DFT results

Compound, Symmetry, Case, experimental value, Theory, Remark, Average volume per atom [Å³/atom]
InVO4, Cmcm, -, volume = 13.53 Å³/atom (diffraction), DFT-PBEsol, -, 13.6
Rh3Nb2Ti, "P4/mmm, No. 123", -, -, DFT-r2SCAN, -, 15.3
ZrKO3, "C2/m, No. 12", -, -, SevenNet-0 (machine-learned potential), -, 15.0
Na2KSb, "Fm-3m, No. 225", +1.6% (001) biaxial strain, -, PET-MAD-S 1.6 (machine-learned potential), -, 28.9
CaZnGe, P4/nmm, -, -, vdW-DF-cx, -, 20.7
Zn3AuSc3Si2, "P-62m, No. 189", -, -, PET-MAD-S 1.6 (machine-learned potential), -, 16.9
Zn3Sr2O5, "Immm, No. 71", -, -, DFT-r2SCAN, -, 12.9
TiNb2SiC4, "P3m1, No. 156", under uniaxial strain of +1.6% in the [11-20] direction, -, DFT-HSE06, -, 12.8
TlSiTe3, "P-31m, No. 162", -, -, rVV10, -, 32.6
AgNb5, "Cmmm, No. 65", under uniaxial strain of -1.5% in the [100] direction, -, r2SCAN+D3(BJ), -, 17.4
Ta2Si, "I4/mcm, No. 140", -, -, rMS-RPBEl, -, 16.0
Sn3Co2, "P-3m1, No. 164", -, -, DFT-HSE06, -, 17.2
BiLi4RbCsSb, "Pmm2, No. 25", -, -, SevenNet-l3i5+D3(BJ) (machine-learned potential), doubtful: it relaxed to a cell whose proportions differ from the given one's by over 8%, 30.0
Rb2NaAgTiSe4, C222, -, -, DFT-PBEsol, -, 30.4
Au2ReTi3, "P4/mmm, No. 123", -, -, DFT-HSE06, -, 16.4
CoMn3B2, Fmm2, -, -, DFT-PBEsol, -, 8.5